Calculations on PbMnBr2I2 (C2/m) (on the lattice of PbCdBr2I2) with MACE-MPA-0+D3(BJ) (machine-learned potential) (remark: without LO-TO splitting) yield a top optical phonon of 157 cm-1.

When InN (P63mc) is measured, the volume is 15.39 Å³/atom (diffraction). With PBEsol, we obtain for wurtzite InN a volume of 15 Å³/atom.

With PET-OMAD-S+D3(BJ) (machine-learned potential), we obtain for ordered SiSe0.5S1.5 (C2) a volume of 21 Å³/atom.

Calculations on the barium scandium zirconium oxide Ba2ScZrO6 (Fm-3m) with MS-B86bl yield a density of states within about 0.2 eV of the Fermi level of 0.687 states/eV per atom.

Calculations on Mg2ZnS2Se (Cmc21) with PBEsol yield a static permittivity of 8.

With HSE03, we obtain for intermetallic Ta5Mo (P-3m1) a volume of 18 Å³/atom.

In the lab, unstrained AgAlO2 (β, cristobalite type) shows a band gap of 2.83 eV. Calculations on AgAlO2 (P63/mmc) (+1.12% shear strain between [11-20] and [0001]) with DSH yield a computed band gap of 3.3 eV.

With PBEsol, we obtain for ZrSi2O6 (C2/m) a static permittivity of 33.

Calculations on InScGaB2N5 (Cm) with r2SCAN+D3(BJ) yield a mean electron mass of 0.51 m_e.

Calculations on ordered LiBaP0.5As0.5 (P-6m2) with HSE06 yield a computed band gap of 1.6 eV.

With r2SCAN, we obtain for Al2PSbO8 (Cmmm) a mean electron mass of 0.36 m_e.

With MS-PBEl, we obtain for intermetallic Mn2CoSn (F-43m) (+2% biaxial strain in the (111) plane, other dimensions held) a density of states within about 0.2 eV of the Fermi level of 0.431 states/eV per atom, a mean Fermi velocity of 4.478 10⁵ m/s, an energy relative to the unstrained cell of 6.972 meV/atom and a mean in-plane stress, positive in tension of 4.892 GPa.

With PBEsol, we obtain for the niobium platinum germanide NbPtGe (P63mc) (remark: without LO-TO splitting) a top optical phonon of 233 cm-1.

With PET-OMAD-S (machine-learned potential), we obtain for cubic perovskite BaNbO3 (at 10 GPa) a shear modulus (Hill average) of 102.5 GPa, a Young's modulus (Hill average) of 266.8 GPa, an elastic constant C11 of 419.5 GPa, an elastic constant C12 of 125.6 GPa, an elastic constant C44 of 80.32 GPa and a Poisson's ratio (Hill average) of 0.301.

With MACE-MPA-0 (machine-learned potential), we obtain for LiAgHgSiSe3Te (P1) (remark: without LO-TO splitting) a top optical phonon of 363 cm-1.

When BaSe (NaCl type, Fm-3m) is measured, the band gap is 3.42 eV (single crystal, 2 K, indirect, X conduction band to Γ valence band). Calculations on the barium selenide BaSe (R3m) with HSE06 yield a computed band gap of 2.9 eV.

With PET-MAD-S 1.6+D3(BJ) (machine-learned potential), we obtain for the silver cadmium aluminum telluride AgCd2AlTe4 (I-42m) (at 6 GPa) a volume of 29 Å³/atom.

With r2SCAN, we obtain for intermetallic YScAl6 (P-6m2) an energy of formation of -0.4 eV/atom.

Calculations on VGeAs (I4mm) with LDA (remark: without LO-TO splitting) yield a top optical phonon of 256 cm-1.

Calculations on the gold tin bismuth antimonide Au3Sn6BiSb2 (C2/m) (-0.75% uniaxial strain along [001]) with r2SCAN (remark: without LO-TO splitting) yield a top optical phonon of 124 cm-1.

With PET-MAD-S 1.6+D3(BJ) (machine-learned potential), we obtain for ordered Mg0.5Zn0.5SiSb1.5P0.5 (P1) (+1.6% uniaxial strain along [001]) a volume of 26 Å³/atom.

With PBEsol, we obtain for the lutetium scandium indium nitride LuSc2InN4 (Pmmm) a hole mass (harmonic mean over directions) of 0.525 m_e, a shear modulus (Hill average) of 129.3 GPa, a Young's modulus (Hill average) of 318.1 GPa, a Poisson's ratio (Hill average) of 0.230 and a longitudinal speed of sound in a polycrystal of 7.001 km/s.

With PBEsol, we obtain for Al3GaGeSb2Te (Cm) a longitudinal speed of sound in a polycrystal of 4.538 km/s, a transverse speed of sound in a polycrystal of 2.556 km/s and an elastic Debye temperature of 279.5 K.

Calculations on ordered AlSI0.5Br0.5 (Cm) with r2SCAN+D3(BJ) (remark: doubtful) yield a hole mass (harmonic mean over directions) of 0.742 m_e.

Calculations on the barium iridium boride BaIr2B2 (Fddd) with PBEsol yield a volume of 16 Å³/atom.

With RS-DDH, we obtain for ordered In0.4Ga0.2Al0.4P (I-4m2) (+2.25% shear strain between [110] and [001]) a computed smallest direct gap of 2.168 eV.

Calculations on the lithium silver bromide LiAg4Br5 (I4/m) with r2SCAN+D3(BJ)-ATM (remark: doubtful) yield a hole mass (harmonic mean over directions) of 0.831 m_e.

Calculations on intermetallic HfNb2Mo (P4/mmm) with LDA yield a density of states within about 0.2 eV of the Fermi level of 1.233 states/eV per atom and a mean Fermi velocity of 4.123 10⁵ m/s.

With r2SCAN50, we obtain for Ag2HgSiSe4 (I-42m) a computed band gap of 3.3 eV.

Calculations on Si3CGe2 (I-4m2) with LDA (remark: without LO-TO splitting) yield a top optical phonon of 591 cm-1.

Calculations on Ag3AsS2Te2 (C2) with HISS yield a computed band gap of 1.4 eV.

Calculations on the vanadium lead bromide VPb2Br6 (C2/m) with rMS-RPBEl (remark: doubtful) yield a mean electron mass of 0.78 m_e.